Calculated properties

Q: What does HSE06 give for CrLiPBr (P3m1, #156)?
A: The calculated largest eigenvalue gap in the neighborhood of the Fermi level is 1.231 eV, the calculated energy of the lowest unoccupied state relative to the highest occupied state is 1.231 eV and the largest local spin magnetic moment μ_spin is 3.267 μB.

Task: estimate the r2SCAN+rVV10 result for MoP2(010) (Cmc21, #36) (22.3 Å film).
Answer: mean density of states in a window of roughly ±0.2 eV centred on EF 0.198 states/eV per atom

Q: What does HSE06@PBE give for substitutional Se on the S site in LaRbS2 (R-3m, #166) (1 in 14)?
A: The calculated largest eigenvalue gap in the neighborhood of the Fermi level is 3.916 eV and the calculated energy of the lowest unoccupied state relative to the highest occupied state is 3.916 eV.
When LaRbS2 (R-3m) is measured, the band gap is 3.84 eV (doped, band edge in photoluminescence excitation).

Task: estimate the PET-MAD-S 1.6 (machine-learned potential) result for GaInSc2N4(010) (P21/m, #11) (7.9 Å film).
Answer: surface energy σ 2.37 J/m²